DFT results

AlSb, under uniaxial strain of -3% in the [111] direction by GGA-PBE => atomic volume 29.7 Å³/atom; vs experiment: unstrained AlSb (F-43m): volume = 28.86 Å³/atom (diffraction)
Co2Fe3Pd [P4/mmm] by GGA-PBEsol => density of states within about 0.2 eV of the Fermi energy 0.679 states/eV per atom, spin polarization P close to the Fermi level -55.08 %, largest atomic spin magnetic moment 2.797 Bohr magnetons
CuS2Ta [P63mc], under biaxial strain of +3% in the (0001) plane, other dimensions fixed by LDA (remark: doubtful) => density of states within about 0.2 eV of the Fermi energy 0.050 states/eV per atom
Ag2H6Li [P321], biaxially strained by +1.5% in the (10-10) plane by LDA => atomic volume 8.7 Å³/atom
Ge3Sn4 [C2/m], biaxially strained by -2.4% in the (010) plane by GGA-PBE => a-axis length 13.13 Å, lattice parameter b 4.533 Å, lattice parameter c 6.575 Å, ρ 6.537 g/cc, average nearest-neighbor distance 2.893 Å, shortest bond length from Sn to its first coordination sphere 2.950 Å
Cu2Sb2Zr [P-3m1] by GGA-PBE (remark: doubtful: it includes the strain energy of another functional's geometry) => enthalpy of formation -0.20 eV per atom
AuN3Si2 [Cmc21], biaxially strained by +2.4% in the (100) plane by GGA-PBEsol (remark: doubtful) => harmonic mean of the directional hole effective masses 1.076 m_0
Pb2SnSr [P4/mmm], at 1 GPa by r²SCAN+D3(BJ) => calculated bandgap 0.00 eV
AlCl8Ta [P2] by LAK (remark: doubtful) => electron effective mass m* 4.48 m_0
GeSi9 [Cm] by LDA (remark: doubtful: it includes the strain energy of another functional's geometry) => enthalpy of formation 0.01 eV per atom
AgGaS4Zn2 [Pmn21] by PBEsol+D3(BJ) (remark: doubtful: it includes the strain energy of another functional's geometry) => enthalpy of formation -0.70 eV per atom
NbO5Ta [P2/m], biaxially strained by +1.5% in the (001) plane by GGA-PBE => electron effective mass m* 1.30 m_0
As4Ga5P [R3m], biaxially strained by +1.5% in the (0001) plane by LDA (remark: doubtful: the gap is so narrow that the bands may be inverted) => electron effective mass m* 0.02 m_0
CaHfO2S [P4/mmm] by SevenNet-l3i5 (machine-learned potential) => incompressibility 113 GPa
C54-Si2Ti, biaxially strained by -2.4% in the (010) plane by LDA (remark: doubtful: it includes the strain energy of another functional's geometry) => strain-induced change in total energy -2.357 meV per atom
Ca8Sb4OH2 [I4/mmm] by vdW-DF => electron effective mass m* 0.77 m_0
BrCuI3In [Cm] by PBE+D3(BJ) => enthalpy of formation -0.66 eV per atom
Ag3Cu3Sn2 [Pmm2], +0.75% shear strain between [010] and [100] by PET-OMAD-S (machine-learned potential) => strain-induced change in total energy 0.062 meV per atom, τ_shear 0.180 GPa
CGeSn2 [P-4m2] by rev-vdW-DF2 => atomic volume 23.0 Å³/atom
GeO8Si2Sn [Imm2], at 5 GPa by HSE06@PBE => calculated minimum vertical band gap 4.723 eV
Pb4S2SeTe [P3m1] by GGA-PBEsol => ρ 6.399 g/cc, average nearest-neighbor distance 2.852 Å, a-axis length 5.095 Å, lattice parameter c 12.69 Å, mean distance between the lead site and the 4 closest atoms 2.943 Å
MoSi2-type Hf2Cu [I4/mmm], +1.6% biaxial strain in the (001) plane, other dimensions held by GGA-PBEsol => density of states within about 0.2 eV of the Fermi energy 0.556 states/eV per atom, mean carrier speed at the Fermi energy 3.802 10⁵ m/s, strain-induced change in total energy 7.901 meV per atom, avg. in-plane stress (+ = tension) 4.379 GPa
PbCd2Se3 [P-3m1] by r²SCAN => calculated bandgap 0.42 eV
Mo2ScV [P2/m] by PET-MAD-S 1.6 (machine-learned potential) => incompressibility 163 GPa
SiGe [P3m1] by PET-MAD-S 1.6 (machine-learned potential) => C44 41.12 GPa, Poisson's ratio (Hill) 0.241, estimated Vickers hardness (empirical correlation) 7.483 GPa, longitudinal wave velocity of the polycrystalline aggregate 6.098 km s⁻¹, vt (polycrystal) 3.561 km s⁻¹, Debye temperature from elastic wave velocities 423.5 K
Ge2MgO5W [P3m1] by LDA (remark: doubtful) => density of states within about 0.2 eV of the Fermi energy 0.306 states/eV per atom
O4RhTa [I41md] by r²SCAN => calculated minimum vertical band gap 1.309 eV
Hg4S2SeTe [P3m1], biaxially strained by -3% in the (11-20) plane by Stillinger-Weber (force field) => atomic volume 27.0 Å³/atom
Co2NiSi6 [I4/mmm], under uniaxial strain of +1% in the [100] direction by GGA-PBE => density of states within about 0.2 eV of the Fermi energy 0.254 states/eV per atom, strain-induced change in total energy 0.926 meV per atom, uniaxial stress (tension positive) 2.077 GPa
MgZn4S5 [R3m] by PET-OMAD-S (machine-learned potential) (remark: without LO-TO splitting) => top zone-centre optical mode 403 1/cm
AlTiZr2 [R-3m] by GGA-PBE => density of states within about 0.4 eV of the Fermi energy 1.004 states/eV per atom, largest atomic spin magnetic moment 1.150 Bohr magnetons
AsKO2 [Pbcm], biaxially strained by -2% in the (100) plane by PW91 => strain-induced change in total energy 4.201 meV per atom, avg. in-plane stress (+ = tension) -1.788 GPa